First-principles data

BaCsO4V in Pnma was studied in r²SCAN, where its density ρ equals 4.97 g/cm³, its E_hull (compound itself excluded from the hull) equals -16 meV/atom and its cohesive energy equals 5.54 eV atom⁻¹. Within r²SCAN, Ba3O16Rb5Sb3W in P1 is found to have a rigidity modulus of 20 GPa and a Young's modulus of 52 GPa. Within r²SCAN, As2SSeSi4Zr4 in P4/nmm is found to have a rigidity modulus of 81 GPa and a Young's modulus of 196 GPa. Within HSE06+D3, WBS4 in P21 is found to have a theoretical electronic band gap of 2.45 eV. The (0001) surface of GaGeH3CO3 in P-31c was studied in band alignment in G0W0 (on r2SCAN's bands), where its G0W0 ionization potential of the most stable surface equals 7.86 eV and its EA (G0W0, most stable surface) equals 1.13 eV. When ZnCN2 (I-42d) is measured, the band gap is 4.32 eV (indirect gap). zinc cyanamide (ZnCN2) in I-4m2 was studied in HSE, where its theoretical electronic band gap equals 4.27 eV. Within r²SCAN, the (102) surface of Ca6HfO8 in Fmmm is found to have a surface energy per unit area of 0.76 J m⁻². B16Hg2V9 in P-3m1 was studied in r²SCAN, where its ΔEf equals -0.68 eV atom⁻¹. Measurements on GeTeZr (P4/nmm) find a density of 7.66 g/cm³ (tetragonal, X-ray density). Within r2SCAN+rVV10, GeTeZr in P4/nmm is found to have a density ρ of 7.42 g/cm³, an E_hull (compound itself excluded from the hull) of -48 meV/atom, a cohesive energy of 5.07 eV atom⁻¹ and a DOS at EF of 0.15 per eV per atom. The (21-31) surface of Al6Ge5 in R-3c was studied in r²SCAN, where its surface energy per unit area equals 0.84 J m⁻². RePt in R-3m was studied in r²SCAN, where its density ρ equals 21.38 g/cm³, its E_hull (compound itself excluded from the hull) equals 208 meV/atom, its cohesive energy equals 6.61 eV atom⁻¹ and its DOS at EF equals 0.65 per eV per atom. nepheline (AlNaO4Si) in P63 was studied in HSE, where its theoretical electronic band gap equals 6.29 eV. Within HSE, HfK2Te3 in C2/m is found to have a theoretical smallest direct gap of 2.10 eV and a theoretical energy gap including spin-orbit interaction of 1.72 eV. Ag5Cu in P-62m was studied in r²SCAN, where its V/N equals 16.4 Å³ per atom. Li6UHf2N6 in P-31m was studied in r²SCAN, where its net magnetic moment μ equals 0.00 Bohr magnetons per atom. Within r²SCAN, B2Co2CrW in Pmn21 is found to have a bulk modulus of 290 GPa. Within r2SCAN+rVV10, NaBa4AgAs2Te2 in Pmmn is found to have a rigidity modulus of 22 GPa and a Young's modulus of 55 GPa. The (001) surface of Cs8FH7S4Se3 in Pm was studied in r2SCAN+rVV10 (remark: perhaps lowered by a distortion), where its surface energy per unit area equals 0.29 J m⁻². As measured, CuFeS2 (I-42d) has a density of 4.088 g/cm³ (chalcopyrite). Within r²SCAN, chalcopyrite copper iron sulfide is found to have a density ρ of 4.23 g/cm³, an E_hull (compound itself excluded from the hull) of -39 meV/atom and a cohesive energy of 4.16 eV atom⁻¹. Within r2SCAN+rVV10, GdSnI8O23F in P1 is found to have a density ρ of 5.07 g/cm³, an E_hull (compound itself excluded from the hull) of 54 meV/atom and a cohesive energy of 3.28 eV atom⁻¹. Hf3Li5N6 in P31m was studied in r²SCAN, where its V/N equals 10.5 Å³ per atom. Within G0W0 with spin-orbit coupling, Hg3S2Se4Zn3 in I-42d is found to have a theoretical electronic band gap of 1.20 eV. sodium bichromate (Na2Cr2O7) in P-3 was studied in HSE, where its theoretical electronic band gap equals 2.87 eV. Within r²SCAN, Bi4KSb8Sn2Ti12 in P6/mmm is found to have a ΔEf of -0.44 eV atom⁻¹.